DFT results

crystal  symmetry  system  theory  result  experimental value
MgC2O4·2H2O  Fddd  -  r2SCAN+D3  volume per atom 9.8 A^3/atom  volume 10.14 Å³/atom (290 K, diffraction)
Ta4CoSi(110) slab  I422  nonmagnetic calculation  r²SCAN  γ_surf 3.00 J m⁻²  -
NiCoMnF6  P-31c  -  PBE0  electronic band gap at the PBE0 level 5.68 eV  -
Y11Sc2Ni6  Cm  -  r²SCAN  total magnetic moment per atom 0.12 μB/atom  -
AgZnVO4  Pc  -  r²SCAN  rigidity modulus 13 GPa; E 36 GPa  -
K2PtI6  Fm-3m  -  HSE  calculated E_gap 0.95 eV  K2PtI6 (P4/mnc): optical gap 1.36 eV (powder)
GdCo2Ni4Si4  Amm2  -  r²SCAN  total magnetic moment per atom 0.72 μB/atom  -
zirconium monosulfide  P4/nmm  -  GGA-PBE  heat of formation -1.48 eV atom⁻¹  -
LaRh3Si2  Imma  -  r²SCAN  total magnetic moment per atom 0.00 μB/atom  -
Sc2CoNi3Si4  P-4m2  -  r²SCAN  heat of formation -0.79 eV atom⁻¹  -
RbAg2NbS4  P-1  -  r²SCAN  calculated E_gap 2.03 eV  -
TaBS  P-3m1  -  HSE06+D3  D_calc 9.39 g/cm3  -
La4Pt3  I-43d  -  GGA-PBEsol  volume per atom 26.1 A^3/atom  -
LuCuSe2  P21/c  -  r2SCAN+D4  total magnetic moment per atom 0.00 μB/atom  -
Cr2O4F  C2/c  -  GGA-PBE  D_calc 3.27 g/cm3; signed distance to the hull of all other phases (positive above) -37 meV atom⁻¹; cohesive energy 5.12 eV atom⁻¹  -
KNbF3  Pm-3m  -  r²SCAN  calculated E_gap 0.55 eV  -